First-principles data

According to LDA, Mg2ZnCd2S5 in Imm2 (remark: doubtful: it includes the strain energy of another functional's geometry) has an energy of formation of -1.0 eV per atom.
According to SG4, Li3TaSSe3 in R3m has a computed band gap of 2.8 eV.
According to r2SCAN, tantalum monoarsenide in Immm (cell parameters taken from TaSi) has a mean distance to the nearest neighbour of 2.511 Å and a mean distance from the As site to its 8 nearest neighbours of 2.595 Å.
At the HSE06 level, B4AlSb3As2 in Imm2 (+0.75% uniaxial strain along [001]) shows a volume of 18 Å³ per atom.
According to PBEsol0, CaSn2Te3 in Immm (cell parameters taken from CaPb2Te3) has a computed smallest direct gap of 1.598 eV.
According to optB88-vdW, InAl2Ga3N6 in P1 has a mean electron mass of 0.21 electron masses.
According to LDA, TiTaMo2Ge2 in P4mm has a volume of 16 Å³ per atom.
At the PBEsol level, ordered PbS0.4Se0.6 in R-3m shows a shear modulus (Hill average) of 31.19 GPa, a Young's modulus (Hill average) of 78.92 GPa, an elastic constant C11 of 95.75 GPa, an elastic constant C12 of 28.83 GPa and an elastic constant C13 of 43.72 GPa.
According to HSE06, W3Ge in Pm-3n has a volume of 15 Å³ per atom.
According to LDA, silver tetracyanoborate in P-43m (uniaxial strain ε = +2.25% along [111]) has an energy relative to the unstrained cell of 0.388 meV/atom and a uniaxial stress, positive in tension of 0.315 GPa.
According to PBEsol, NaK2I3 in P-3m1 has an elastic constant C13 of 10.84 GPa, an elastic constant C33 of 20.64 GPa, an elastic constant C44 of 10.44 GPa, a Poisson's ratio (Hill average) of 0.287, a longitudinal speed of sound in a polycrystal of 2.589 km/s and a transverse speed of sound in a polycrystal of 1.416 km/s.
At the r2SCAN level, PtPdCd in C2/m shows a lowest optical phonon at the zone centre (negative if imaginary) of 83.67 cm⁻¹.
At the LDA (VWN) level, Ca2CuO3 in Immm shows a computed band gap of 0.0 eV. In experiments on Ca2CuO3 (Immm), the band gap is 1.7 eV (electron spectroscopy).
According to r2SCAN, Al4BiAsSb2 in R3m (remark: without LO-TO splitting) has a top optical phonon of 355 cm⁻¹.
According to HSE06, ordered HgS0.2Te0.8 in Imm2 (remark: doubtful: it includes the strain energy of another functional's geometry) has an energy of formation of -0.3 eV per atom.
According to r2SCAN+D3(BJ), Bi2P2Te4I3Br in Cm has a density of 5.839 g/cm³, a mean distance to the nearest neighbour of 2.807 Å, a lattice constant a of 13.64 Å, a lattice constant b of 8.210 Å, a lattice constant c of 9.855 Å and a β of the conventional cell of 131.6 °.
At the WC level, ScZrAu6 in P4/mmm shows a density of states within about 0.2 eV of the Fermi level of 0.882 states/eV per atom.
At the PBEsol level, Cd3TeS2 in C2 shows a density of 6.052 g/cm³, a mean distance to the nearest neighbour of 2.580 Å, a lattice constant a of 20.59 Å, a lattice constant b of 4.213 Å, a lattice constant c of 7.121 Å and a β of the conventional cell of 110.0 °.
According to rVV10, NiPtAl2 in P4/mmm (uniaxial strain ε = -0.8% along [001]) has a volume of 14 Å³ per atom.
According to PBEsol+SOC, Os2AlInO8 in P-1 has a density of states within about 0.4 eV of the Fermi level of 0.495 states/eV per atom, a largest spin moment on one atom of 0.482 μB, a largest orbital moment on one atom, in size of 0.014 μB and an energy of mixing from OsAlO4 and OsInO4 in the P21/c structure of 19.97 meV/atom.
At the PBEsol level, bct elemental silicon in I4/mmm (at 4 GPa) shows a volume of 20 Å³ per atom. Measurements on Si (Fd-3m) at ambient pressure find a volume of 20.02 Å³/atom (diffraction).
According to SevenNet-0 (machine-learned potential), Cu2MnSiSe4 in Fmm2 has a bulk modulus of 60 GPa.
According to HSE06, Cd5Hg3S8 in P3m1 (-3% biaxial strain in the (0001) plane, other dimensions held) has a lowest optical phonon at the zone centre (negative if imaginary) of 15.35 cm⁻¹.
According to HSE06, ordered W0.5Mo0.5O3 in R3m (at 4 GPa) has a change in volume of -2.647 %.
At the r2SCAN level, La6InAgZn4 in I4/mmm (+2.4% [001] uniaxial strain, lateral dimensions fixed) shows a lowest optical phonon at the zone centre (negative if imaginary) of 26.93 cm⁻¹.
At the DD-r2SCANH level, Cs4Li4PoTe3 in I4mm shows a computed smallest direct gap of 3.780 eV.
According to r2SCAN, ScCo4Zn in F-43m (+3% uniaxial strain along [111]) has a volume of 13 Å³ per atom.
At the PET-OMAD-S (machine-learned potential) level, ZnIr2Te4 in Fd-3m shows a lowest optical phonon at the zone centre (negative if imaginary) of 59.66 cm⁻¹, a mean lattice thermal conductivity at 300 K of 7.699 W/(m K) and a mean lattice thermal conductivity at 300 K with a single isotope of each element of 7.789 W/(m K).
At the PET-OMAD-S (machine-learned potential) level, Ba3Cd3SbAs2H3 in R3 (remark: without LO-TO splitting) shows a top optical phonon of 1043 cm⁻¹.
At the PET-OMat-S (machine-learned potential) level, KGaTe2 in I-42d shows a lowest optical phonon at the zone centre (negative if imaginary) of 19.00 cm⁻¹.
According to PBEsol+DMFT, HfTiV2Ge2 in I4mm has a largest lasting moment of a d shell in the paramagnet of 0.203 μB, a largest instantaneous moment of a d shell of 1.857 μB and a mass enhancement of the quasiparticles of 1.231.
According to PET-OMAD-S (machine-learned potential), potassium cuprate(III) in Cmcm has a mean lattice thermal conductivity at 300 K of 4.529 W/(m K) and a mean lattice thermal conductivity at 300 K with a single isotope of each element of 4.561 W/(m K).